PET-MAD-S 1.6+D3(BJ) (machine-learned potential) predicts that a tin substitutional on indium (site 2 of 2) in Y3Sc2In2N7 [Imm2] (1 in 4) has a substitutional energy of 0.20 eV.
optB88-vdW gives Mn2AlB2 MAB phase a theoretical band gap of 0.00 eV. Experimentally, it has a band gap of 0 eV (metallic, no gap).
DFT-r2SCAN gives a neutral missing hafnium atom (site 1 of 2) in Hf2Ta2SSe7 [P3m1] (36-atom cell) an electronic density of states near the Fermi level (within about 0.4 eV) of 0.437 states/eV per atom.
DFT-HSE06 gives a (100) thin film of Cr4Ru (about 10 Å thick ({210} on the underlying cubic axes)) an electronic density of states near the Fermi level (within about 0.2 eV) of 0.642 states/eV per atom.
DFT-PBEsol gives a (110) slab of NiAu2Zn [P4mm] (6.0 Å film) an electronic density of states near the Fermi level (within about 0.2 eV) of 0.515 states/eV per atom.
MACE-MPA-0 (machine-learned potential) predicts that a calcium substitutional on lanthanum in La2Pt4Ga3Al [P-4m2] (1 in 8) has a substitutional energy of 0.61 eV.
HISS predicts that a (001) slab of ScAsSe [Pnma] (18.1 Å film) (remark: doubtful: it includes the strain energy of another functional's geometry) has a surface energy γ of 0.66 J m⁻².
r²SCAN+SOC predicts that a (100) slab of TaPd [P4/nmm] (9.8 Å film) has an electron work function of 4.05 eV.
optPBE-vdW predicts that a neutral germanium-on-palladium antisite (site 2 of 4) in Zr2Pd9Ge [P4/mmm] (24-atom cell) has an electronic density of states near the Fermi level (within about 0.4 eV) of 0.518 states/eV per atom.
HSE06+D3(BJ) predicts that a tellurium substitutional on selenium in ZrSn2S4Se2 [C2/m] (1 in 12) has a theoretical largest gap near E_F of 1.038 eV and a theoretical electronic gap between occupied and empty levels of 1.038 eV.
rev-vdW-DF2 gives a sheet of InGa3Se3S [Pm] (2 layers) an electron effective mass of 0.16 m_e.
WC predicts that a (001) slab of Pd2Au3Sn2 [C2/m] (7.7 Å film) has an electron work function of 4.40 eV.